Computed values

r2SCAN run on GdGaO3 (Pnma) finished: formation energy = -2.94 eV/atom
G0W0@r²SCAN run on trigonal Ca₆ClF₂N₃ (#164) finished: calculated excess of the least direct gap over the band gap by G0W0, before the exciton = 0.00 eV
HSE06 run on tetragonal ordered In₀.₅Al₀.₅Sb (#115) finished: calculated least direct gap = 1.27 eV
r2SCAN run on orthorhombic B₄Mo₃Ti₃ (#38) finished: volume = 11.3 Å³/atom
r2SCAN run on Ba2ZnWO6 (Fm-3m) finished: bulk modulus = 142 GPa
r²SCAN+U run on cubic CdFe₄MgO₈ (#216) finished: bulk modulus = 171 GPa
r²SCAN+U run on spiroffite (Mn₂O₈Te₃), (110) surface plane finished: ionization energy = 5.40 eV
r2SCAN run on cubic Br₃CsPb finished: bulk modulus = 21 GPa; vs measured: Br3CsPb (Pnma): bulk modulus = 15.5 GPa
r2SCAN run on (011̄) triclinic Cr₆O₁₁ surface (#2) finished: work function = 5.56 eV
PBEsol+DMFT at 600 K with a fixed double counting, paramagnetic run on orthorhombic IrSiZr (#62) finished: paramagnet's gap by DMFT = 0.0 eV, mass enhancement by DMFT = 1.03, electronic heat capacity coefficient γ by DMFT, per formula unit = 4.5 mJ/(mol K²), instantaneous local moment by DMFT = 1.286 μB, lasting local moment by DMFT = 0.05 μB; vs measured: band gap = 0 eV (a metal, no gap)
r2SCAN run on orthorhombic CoCs₂Se₂ (#72) finished: largest atomic moment = 2.33 μB, magnetisation = 0.00 T, lead of parallel spins over the best other order = -92 meV per magnetic atom
r2SCAN run on (001) monoclinic Au₄MgPd surface (#12) finished: surface energy = 0.99 J/m2
r2SCAN run on cubic As₇Mg₆Ni₁₆ (#225) finished: net magnetic moment = 0.00 μB/atom
r2SCAN run on orthorhombic InS (#58) finished: density = 4.91 g/cm³, energy above competing phases = -37 meV/atom, cohesive energy = 3.38 eV/atom; vs measured: density = 5.2 g/cm³ (orthorhombic, 298 K)
PBEsol run on tetragonal As₄Nb₅Pd₄ (#87) finished: volume = 15.8 Å³/atom; vs measured: volume = 15.89 Å³/atom (diffraction)
r2SCAN run on beta-WB (Cmcm) finished: volume = 10.3 Å³/atom; vs measured: WB (I41/amd): volume = 10.27 Å³/atom (diffraction)
r2SCAN run on orthorhombic O₂Rb₂Sn (#19) finished: shear modulus = 14 GPa, Young's modulus = 35 GPa
r2SCAN run on monoclinic Mn₂Na₂S₃ (#15) finished: bulk modulus = 39 GPa
r2SCAN run on (110) monoclinic B₂S₆Sr₃ surface (#15) finished: surface energy = 0.41 J/m2
r2SCAN run on Ga4SnO7 (Pmn21) finished: net magnetic moment = 0.00 μB/atom
r²SCAN+rVV10 run on LaO(O2) (Cmcm) finished: volume = 13.2 Å³/atom
a photovoltaic cell's simulation (drift-diffusion, with HSE06's gap and AMSET on r²SCAN's bands) run on monoclinic Bi₃LaS₆ (#11), light: 520, lifetime: 1, gap: HSE06, bands: semilocal finished: cell efficiency under the laser at 520 nm = 28.7 %, open-circuit voltage under the laser at 520 nm = 0.86 V, short-circuit current per watt under the laser at 520 nm = 417 mA/W, fill factor under the laser at 520 nm = 80 %
r²SCAN+rVV10 run on ScInSe2 (R-3m), (0001) surface finished: surface energy = 0.24 J/m2
r2SCAN run on (112) tetragonal Pd₅Ti₃ surface (#123) finished: work function = 4.04 eV
r²SCAN+U+rVV10 run on cobalt bloom (Co₃(AsO₄)₂·8H₂O) (remark: the magnetic order is undecided) finished: largest atomic moment = 2.63 μB, magnetisation = 0.11 T, lead of parallel spins over the best other order = -2 meV per magnetic atom
r2SCAN run on (213) tetragonal CaF₈Sc₂ surface (#121) finished: surface energy = 0.60 J/m2
AFQMC on cohesion (with the RPA's size correction) run on tetragonal GaNaS₂ (#122) finished: cohesive energy by AFQMC = 3.683 eV per atom, share of the cohesive energy that comes from correlation = 35 %
PBEsol+DMFT at 600 K with a fixed double counting run on monoclinic C₂Hf₂Ti (#12) finished: magnetic ions' share of the states at the poorer edge of the gap by DMFT, taken as 0 if there is no gap or a wide band sets it = 0.00 %
r2SCAN run on antifluorite K2O (Fm-3m), (110) surface finished: surface energy = 0.33 J/m2
r2SCAN run on tetragonal CaCu₂Zn₉ (#141) finished: density = 6.95 g/cm³, energy above competing phases = -19 meV/atom, cohesive energy = 2.14 eV/atom, states at Fermi level = 0.34 per eV per atom
r2SCAN run on triclinic NaO₃P (#2) finished: net magnetic moment = 0.00 μB/atom
r2SCAN run on Sr2BeN2 (C2/m) finished: formation energy = -0.92 eV/atom